DFT results

When NaClO4 (space group P-43m) is calculated with DFT-r2SCAN, the atomic volume is 14 A^3/atom. As measured, NaClO4 (Cmcm) has a volume of 13.58 Å³/atom (diffraction).
We ran r2SCAN0 on AlPO4 (space group Cc) and found that its formation energy per atom is -2.9 eV/atom. When AlPO4 (phase not stated) is measured, the formation enthalpy is -1733.8 kJ/mol (single crystal, 298 K).
We ran DFT-r2SCAN on HfBe2 (space group P6/mmm) (no spin) and found that its atomic volume is 13 A^3/atom.
When Be3As2 (space group Ia-3) is calculated with DFT-r2SCAN, the formation energy per atom is -0.1 eV/atom.